Calculated properties

ordered Hf0.2Ti0.8N (I4/m), (100) in-plane biaxial strain of -4.5%; GGA-PBEsol; cell volume per atom: 9 Å3/atom
SnSiO3 (R32); SevenNet-0 (machine-learned potential); cell volume per atom: 11 Å3/atom
Pd2PtTi3Ge3 (Amm2); MACE-MPA-0 (machine-learned potential); cell volume per atom: 16 Å3/atom
ordered CdSe0.5Te0.5 (P3m1), (0001) in-plane biaxial strain of -1.5%; bond-order (force field); cell volume per atom: 30 Å3/atom
ordered Hf0.25Ti0.75Si (Pmmm), (010) in-plane biaxial strain of +0.5%; PET-MAD-S 1.6 (machine-learned potential); cell volume per atom: 15 Å3/atom
Hf2Si3C5 (R3m); optB88-vdW; cell volume per atom: 13 Å3/atom
ZrCl4 (P2/c); PBE+D3(BJ); cell volume per atom: 28 Å3/atom; vs measured: volume = 27.82 Å³/atom (diffraction)
SnNa4O4 (P-1), -2% uniaxial deformation along [001]; GGA-PBE; cell volume per atom: 15 Å3/atom; vs measured: unstrained SnNa4O4 (P-1): volume = 15.05 Å³/atom (293 K, diffraction)
ordered TaTiSi1.5Ge0.5 (Pm); GGA-PBEsol; cell volume per atom: 15 Å3/atom
layered LiTiO2 (R-3m), +1.6% uniaxial strain along [1-100]; GGA-PBE; cell volume per atom: 9 Å3/atom
AlGa2P3 (Imm2); DFT-LDA; cell volume per atom: 20 Å3/atom
TiSnPb2O6 (P2_1/c); SevenNet-0+D3(BJ) (machine-learned potential); cell volume per atom: 13 Å3/atom
NiPtGeSi (Pm), (010) in-plane biaxial strain of -1.5%; MACE-MPA-0 (machine-learned potential); cell volume per atom: 14 Å3/atom
NiRb2Te2 (Immm); AM05; cell volume per atom: 34 Å3/atom
Pt6CoMn (P4mm), +1% uniaxial deformation along [100]; PET-OMat-S (machine-learned potential); cell volume per atom: 15 Å3/atom
Si7C (P-43m); GGA-PBE; cell volume per atom: 18 Å3/atom